Calculated properties

At the HSE06 level, CsGaS₂-mC16 in C2/c shows a theoretical band gap of 4.30 eV. At the r2SCAN level, ScNiRh2B in Pmma shows a volume of 13.0 Å³ per atom. According to PBEsol, Tl₂Ag₃InTe₄ in Pmn2₁ has a volume of 28.7 Å³ per atom. According to PBEsol+DMFT at 600 K with a fixed double counting, paramagnetic, MnNi3P2 in Pn-3m (double counting: fixed, kelvin: 600) has a paramagnet's gap by DMFT of 0.0 eV, a mass enhancement by DMFT of 1.7, an electronic heat capacity coefficient γ by DMFT, per formula unit of 12.9 mJ/(mol K²), a paramagnet's largest lasting local moment along one axis by DMFT of 1.0 μB and a largest instantaneous local moment along one axis by DMFT of 2.23 μB. According to r2SCAN, ZrTiN2 in R-3m has a magnetic moment of 0.00 μB per atom. At the r2SCAN+rVV10 level, MnCl₂·H₂O in Pnma shows a density of 2.59 g/cm³, an energy above competing phases of -6 meV/atom and a cohesive energy of 3.66 eV/atom. According to r2SCAN+rVV10, TaWSeS₃ in Pm has a volume of 19.4 Å³ per atom. At the r2SCAN+U level, NiSeO4·H2O in C2/c shows a formation energy of -1.06 eV per atom. According to r2SCAN, Zr2BeAl3 in P63/mmc has a volume of 16.6 Å³ per atom. According to r2SCAN, Mo₄CP₃ in P6₃/mmc has a bulk modulus of 237 GPa. According to HSE06, NaHoO₂ in R3̄m has a density of 6.70 g/cm³ and an energy above competing phases of 6 meV/atom. At the PBE level, Ni3Sn-type Sc₃In shows a largest atomic moment of 0.34 μB, a magnetisation of 0.18 T, a size of the spin polarisation at Fermi level of 45 % and a lead of parallel spins over the best other order of 5 meV per magnetic atom. In the lab, it shows an ordered moment of 0.045 μB (for Sc, zero-field magnetization extrapolated to T = 0) and a saturation moment per atom of 0.0338 μB. According to r2SCAN, HoThAsSe in P4/mmm has a volume of 25.3 Å³ per atom. At the r2SCAN level, calcium ferrite (CaFe₂O₄) shows a theoretical band gap of 1.05 eV. Measurements on it find a band gap of 1.9 eV (orthorhombic). At the r2SCAN+rVV10 level, La₃SbSe₂ in I4/mmm shows a formation energy of -2.00 eV per atom. At the PBE level, Ti4NH3 in Pm-3m shows a volume of 9.3 Å³ per atom.